We ran HSE06 on LaLuGa2O6 (I-42m) and found that its calculated direct band gap is 5.352 eV. We ran r2SCAN on LaYAlGaO6 (R3) (-1.5% biaxial strain in the (0001) plane) and found that its calculated direct band gap is 5.646 eV. We ran LDA on YInGa2O6 (P-3m1, trigonal) ((0001) in-plane biaxial strain of -3%) and found that its calculated direct band gap is 2.291 eV. When ordered Ge0.5Si2.5N4 (Pm, monoclinic) ((001) in-plane biaxial strain of +1%) is calculated with LDA, the calculated direct band gap is 4.041 eV. We ran PBEsol on Cd4ZnSeS4 (Cm, monoclinic) and found that its calculated direct band gap is 0.921 eV. When InAlSe3 (R32, rhombohedral) is calculated with r2SCAN, the calculated direct band gap is 0.635 eV. We ran optB88-vdW on rutile SnO2 (P42/mnm, tetragonal) (remark: doubtful: the gap is so narrow that the bands may be crossed or inverted) and found that its calculated direct band gap is 0.062 eV. Experimentally, it has a band gap of 3.5 eV (n-type electrode). When Pb2B2O5 (P-1) is calculated with HSE06@PBE, the calculated direct band gap is 3.992 eV. When CuAlI3Br (Cm) (at 1 GPa) is calculated with PBE+D3(BJ), the calculated direct band gap is 0.801 eV. We ran mBJ on Sr3HfSnO7 (I4mm, tetragonal) and found that its calculated direct band gap is 5.034 eV. We ran HSE06@PBE on YTaO4 (P-4m2) (at 4.5 GPa) and found that its calculated direct band gap is 4.809 eV. Experimentally, YTaO4 (C2/c) at ambient pressure has an optical gap of 5.0 eV (single crystal, absorption edge from Tauc plots of polarized transmittance). When Sr2MgWO6 (I4/m, tetragonal) (-3% biaxial strain in (001), no Poisson relaxation) is calculated with PBE0, the calculated direct band gap is 5.303 eV. In the lab, unstrained Sr2MgWO6 (I4/m) shows an optical gap of 3.6 eV (onset of absorption, approximate). We ran HSE06@PBE on TaNb2AsO10 (Pm, monoclinic) and found that its calculated direct band gap is 3.827 eV. When BaSrZrSnO6 (F-43m, cubic) is calculated with LDA, the calculated direct band gap is 4.613 eV. When Cd4Se3S (P-43m) (+0.5% biaxial strain in the (001) plane) is calculated with HSE06@PBE, the calculated direct band gap is 1.360 eV. We ran HSE06@PBE on HfSiC2 (P63mc, hexagonal) and found that its calculated direct band gap is 1.922 eV. When KNbO3 (Pm-3m) (+0.75% biaxial strain in the (001) plane) is calculated with LAK, the calculated direct band gap is 2.557 eV. When HfZr2TiO8 (I-42m) is calculated with WC, the calculated direct band gap is 3.554 eV. When ordered Hf0.5Zr0.5O2 (P-4m2, tetragonal) is calculated with GW (G₀W₀@PBEsol), the calculated direct band gap is 6.142 eV. When ordered Zr0.5Ti0.5O2 (I-4m2, tetragonal) ((001) in-plane biaxial strain of -1%) is calculated with HSE06, the calculated direct band gap is 4.238 eV. In the lab, unstrained Zr0.5Ti0.5O2 (alloy, Pbcn) shows a band gap of 3.65 eV (diffuse reflectance at room temperature). When Mg2Zn2S3Se (P3m1, trigonal) (in the unit cell of Cd2Zn2S3Se) is calculated with HSE06@PBE, the calculated direct band gap is 2.785 eV. We ran WC on tetragonal TlInTe2 and found that its calculated direct band gap is 0.649 eV. When ordered Cd0.5Zn0.5O (Cm, monoclinic) (in the unit cell of MgZnO2) is calculated with PBE, the calculated direct band gap is 0.318 eV. When chalcopyrite BeSiN2 is calculated with GW (G₀W₀@PBE), the calculated direct band gap is 5.053 eV. When a 2D slab of SnPtSe4 is calculated with HSE06, the calculated direct band gap is 1.933 eV. We ran mBJ on KYS2 (R-3m, rhombohedral) (under uniaxial strain of +3% in the [1-100] direction) and found that its calculated direct band gap is 3.981 eV. When LaPb2TaO6 (C2/m, monoclinic) ((001) in-plane biaxial strain of +3%) is calculated with HSE06@PBE, the calculated direct band gap is 3.001 eV. We ran HSEsol on ordered CdSe0.5Te0.5 (R3m, rhombohedral) ((0001) in-plane biaxial strain of +2.4%) and found that its calculated direct band gap is 0.900 eV. When CdZnTeSe (R3m, rhombohedral) (+3.6% shear deformation between [1-100] and [0001]) is calculated with HSE06@PBE, the calculated direct band gap is 1.526 eV. When ordered W0.5Mo0.5Se2 (P-6m2, hexagonal) (+1.2% shear deformation between [1-100] and [11-20]) is calculated with PBE0@PBE, the calculated direct band gap is 2.646 eV. Experimentally, unstrained W0.5Mo0.5Se2 (alloy, P63/mmc) has a smallest direct gap of 1.6 eV (80 K, reflectance). We ran PBE0@PBE on ordered InTe0.5Se0.5 (Cm, monoclinic) and found that its calculated direct band gap is 1.294 eV. We ran r2SCAN+D3(BJ) on ZrBr4 (P2/c, monoclinic) (+3% biaxial strain in (001), no Poisson relaxation) and found that its calculated direct band gap is 3.267 eV.